Simulation summary

[MACE-MPA-0 (machine-learned potential)] LaPd4Si (Cmmm): ΔH_f = -0.8 eV per atom
[rev-vdW-DF2] Sn5SiC4 (R3m), at 4 gigapascals: volume per atom = 17 Å³ per atom
[HSE06] Hf3ZrSi2Te2 (P3m1): ΔH_f = -0.9 eV per atom
[r2SCAN] CuIr7 (Fm-3m), -2% biaxial strain in the (001) plane: mass density = 21.33 g cm⁻³, average nearest-neighbor distance = 2.650 angstrom, minimum first-shell coordination distance d_min of Cu = 2.650 angstrom, first-shell Cu bond distance (max.) = 2.706 angstrom, lattice strain perpendicular to the (001) planes = 2.122 %
[DD-r2SCANH] beta-TeO3: calculated bandgap = 3.5 eV; vs expt.: band gap = 3.25 eV (VF3-type rhombohedral (phase I, beta-TeO3), powder)
[rSCAN] SrAl2S4 (strontium aluminum sulfide) (I422) (remark: doubtful: it includes the strain energy of another functional's geometry): ΔH_f = -1.7 eV per atom
[r2SCAN+D3(BJ)] NaHSe (P4/nmm): hole effective mass (harmonic mean over directions) = 1.120 m₀, median optical excitation energy = 7.089 eV
[r2SCAN] Cd7ZnS7Se (R3m): ΔH_f = -0.8 eV per atom
[HSE06+D3(BJ)] Hf2ZrSe4Te2 (Cm), at 8 gigapascals: density of states within about 0.2 eV of the Fermi energy = 0.103 states/eV per atom
[PBEsol] TiIrRhIn (I-4m2): lowest optical phonon frequency at Γ (imaginary shown as negative) = 138.9 cm-1
[SOGGA] InGa3As3Sb (P3m1): incompressibility = 61 GPa
[PET-OMat-S+D3(BJ) (machine-learned potential)] ZrPtSi (Pnma), +2% uniaxial strain along [001], other dimensions held: energy relative to the unstrained structure = 6.917 meV/atom, σ (uniaxial, tension positive) = 6.736 GPa
[HSE06] Y2In4O9 (yttrium indium oxide) (Cm): calculated E_g^dir = 3.149 eV
[PBEsol] Ag2PbSSe2 (Cmc2_1): ΔH_f = -0.1 eV per atom
[HSE06] ZnAl4As4S (R3m): lattice parameter a = 3.994 angstrom, unit-cell parameter c = 48.67 angstrom, mass density = 3.742 g cm⁻³, average nearest-neighbor distance = 2.408 angstrom, minimum first-shell coordination distance d_min of Zn = 2.418 angstrom, first-shell Zn bond distance (max.) = 2.455 angstrom
[r2SCAN] Nb2MoO8 (niobium molybdenum oxide) (Cmm2), at 5 gigapascals: hole effective mass (harmonic mean over directions) = 2.232 m₀
[PET-OMat-S (machine-learned potential)] Si3Ge7 (I-4m2): volume per atom = 23 Å³ per atom
[HSE06] Co4FePtNi12 intermetallic (P-1), -2% uniaxial strain parallel to [100]: density of states within about 0.4 eV of the Fermi energy = 0.265 states/eV per atom, near-E_F spin polarization = -20.64 %, maximum spin magnetic moment on a single atom = 3.333 μB
[r2SCAN] Hf3Ge4 (hafnium germanide) (Cmcm): mass density = 10.76 g cm⁻³, average nearest-neighbor distance = 2.694 angstrom, lattice parameter a = 3.719 angstrom, lattice parameter b = 9.963 angstrom, unit-cell parameter c = 13.77 angstrom, mean first-shell distance at the Hf site = 2.806 angstrom
[HISS] Ba2Au3Pb4As (P-4m2), on the lattice of Ba2Au3Sn4As: calculated bandgap = 0.0 eV
[HSE12] HfAgZn2 intermetallic (Fm-3m): calculated bandgap = 0.0 eV
[PBEsol] TaCo2 (I4/mmm): ΔH_f = -0.1 eV per atom
[HISS] Ag8CuSb3 (silver copper antimonide) (P3m1) (remark: doubtful): density of states within about 0.4 eV of the Fermi energy = 0.281 states/eV per atom
[BLYP] Ba3Fe2GeO9 (P-3m1), at the lattice parameters of Ba3Fe2SnO9: magnetization M = 0.5 Bohr magnetons per atom